First-principles data

We ran PET-OMat-S (machine-learned potential) on Cr3Al2B2 in Cmmm (remark: not the ground state) and found that its minimum optical phonon frequency ω_min at the Γ point (imaginary modes negative) is 155.2 cm^-1. When ordered HfS0.5Se1.5 in Pm is calculated with rev-vdW-DF2, the volume is 24.2 Å^3/atom. We ran r2SCAN meta-GGA on BaTi2O5 in Pnma (+1.5% biaxial strain in the (100) plane, other dimensions held) and found that its average nearest-neighbor distance is 1.948 Å, its shortest O–neighbor distance in the first coordination shell is 1.748 Å and its maximum distance from O to its first-shell neighbors is 2.033 Å. When Ag5Te2Cl in C2/m (using the Ag5Se2Cl cell parameters) is calculated with r2SCAN meta-GGA, the hole effective mass (harmonic mean over directions) is 0.449 m_e. When Cu2CrCl6 in R3 is calculated with rev-vdW-DF2+SOC, the electronic DOS in a window of about ±0.2 eV centered on the Fermi energy is 0.830 states/eV per atom, the largest atomic spin magnetic moment is 2.570 μB and the largest single-atom μ_orb (magnitude) is 0.118 μB. We ran HSE06 hybrid DFT on ScTa2Ga4 in I4/mmm and found that its electronic DOS in a window of about ±0.2 eV centered on the Fermi energy is 0.286 states/eV per atom. When SrCuSF in P4/nmm (-2.4% strain applied along the [001] axis) is calculated with HSE06 hybrid DFT, the absorption edge at α = 10 μm⁻¹ is 3.866 eV, the reflectance R at λ = 589 nm is 14.36 %, the index of refraction n for 589 nm light is 2.221, the optical constant k at λ = 589 nm is 0.000, the index of refraction n for 193 nm light is 2.266 and the optical constant k at λ = 193 nm is 1.121. When Cu3N (copper(I) nitride) in Pm-3m is calculated with DFT (PBEsol), the volume is 13.5 Å^3/atom. When Cu3N (Pm-3m) is measured, the volume is 13.87 Å³/atom (diffraction).